First-principles data

Calculations on natalyite (VNaSi2O6) with r2SCAN+U yield an a of 9.657 Å, a b-axis length of 8.720 Å, a lattice constant c of 5.303 Å and a crystallographic angle β of 106.69 deg. Experiment gives VNaSi2O6 (C2/c) a = 9.634, b = 8.741, c = 5.296 Å (on the paper's own axes). Calculations on rock-salt HfN with DFT-HSE06 yield an a of 4.510 Å. When it is measured, a = 4.525 Å. Calculations on rock-salt CaS (Fm-3m) with revPBE yield an a of 5.768 Å. Experimentally, it has a = 5.683 Å (cubic). With rev-vdW-DF2, we obtain for pyrochlore Zr2Nd2O7 an a of 10.707 Å. When it is measured, a = 10.661 Å (pyrochlore). Calculations on X2-Y2SiO5 (C2/c) with r2SCAN+D4 yield an a of 14.404 Å, a b-axis length of 6.711 Å, a lattice constant c of 10.389 Å and a crystallographic angle β of 122.21 deg. When it is measured, a = 14.406, b = 6.728, c = 10.421 Å (diffraction, on the paper's own axes). With SCAN, we obtain for CsCdAuS2 (Cmme) an a of 6.690 Å, a b-axis length of 14.031 Å and a lattice constant c of 6.068 Å. As measured, CsCdAuS2 (Cmme) has a = 6.583, b = 14.055, c = 6.037 Å (diffraction, on the paper's own axes). With vdW-DF2, we obtain for HfSrO3 (Pnma) an a of 5.924 Å, a b-axis length of 8.334 Å and a lattice constant c of 5.882 Å. In the lab, HfSrO3 (Pnma) shows a = 4.069 Å (perovskite, on the paper's own axes). With r2SCAN+D4, we obtain for CdYb2S4 (Fd-3m) an a of 11.082 Å. Experiment gives CdYb2S4 (Fd-3m) a = 11.055 Å (experimental value from ICSD). Calculations on diamond cubic Sn with r2SCAN+rVV10 yield an a of 6.533 Å. Experiment gives it a = 6.491 Å (diamond cubic, phase stable below 13.2 C). With HSEsol, we obtain for NaCl-type LaSb an a of 6.473 Å. Experimentally, LaSb (Fm-3m) has a = 6.501 Å (diffraction). Calculations on Tl6SeI4 (P4/mnc) with MS2 yield an a of 9.206 Å and a lattice constant c of 9.726 Å. When it is measured, a = 9.18, c = 9.68 Å. Calculations on rock-salt InTe with DFT-r2SCAN yield an a of 6.230 Å. In the lab, it shows a = 6.154 Å. With MS2, we obtain for LaNi (Cmcm) an a of 3.805 Å, a b-axis length of 10.727 Å and a lattice constant c of 4.312 Å. When it is measured, a = 3.907, b = 10.81, c = 4.396 Å (on the paper's own axes). With DFT-r2SCAN, we obtain for Sb2O5 (C2/c) an a of 12.708 Å, a b-axis length of 4.812 Å, a lattice constant c of 5.453 Å and a crystallographic angle β of 103.72 deg. In experiments on Sb2O5 (C2/c), a = 12.65, b = 4.78, c = 5.42 Å (powder, X-ray diffraction, on the paper's own axes). With vdW-DF2, we obtain for cubic PbCsCl3 (Pm-3m) an a of 5.796 Å. When it is measured, a = 5.61 Å (cubic perovskite). Calculations on A15 Nb3Pb (Pm-3n) with RPBE yield an a of 5.404 Å. Experimentally, it has a = 5.27 Å (diffraction). Calculations on Nd3Ga3Ge2O10S3 (P-62c) with revPBE+D3 yield an a of 10.082 Å and a lattice constant c of 7.344 Å. As measured, it has a = 10.016, c = 7.337 Å (hexagonal, single crystal). Calculations on rock-salt KCl (Fm-3m) with DFT-r2SCAN yield an a of 6.289 Å. Experimentally, KCl (Fm-3m) has a = 6.293 Å (sylvite, rock salt, 298 K, X-ray diffraction). With r2SCAN+D4, we obtain for InGdBa2Se5 (Cmc21) an a of 4.294 Å, a b-axis length of 18.943 Å and a lattice constant c of 13.366 Å. Measurements on it find a = 4.269, b = 18.79, c = 13.269 Å (153 K, diffraction, on the paper's own axes). Calculations on δ-TaN with OFR2 yield an a of 4.388 Å. Experimentally, it has a = 4.336 Å (δ, fcc). With RPBE, we obtain for C14 Laves phase Fe2Ta an a of 4.824 Å and a lattice constant c of 7.952 Å. In experiments on Fe2Ta (P63/mmc), a = 4.8, c = 7.84 Å (MgZn2 type (C14)). With revPBE+D3, we obtain for LuCd4O10B3 (Cm) an a of 7.972 Å, a b-axis length of 15.836 Å, a lattice constant c of 3.459 Å and a crystallographic angle β of 99.63 deg. With vdW-DF-cx, we obtain for hcp Tb an a of 3.553 Å and a lattice constant c of 5.575 Å. Experimentally, it has a = 3.601, c = 5.693 Å (α (hcp), 293 K). With AM05, we obtain for K2CuGa3Se6 (C2/c) an a of 11.050 Å, a b-axis length of 11.074 Å, a lattice constant c of 20.910 Å and a crystallographic angle β of 97.66 deg.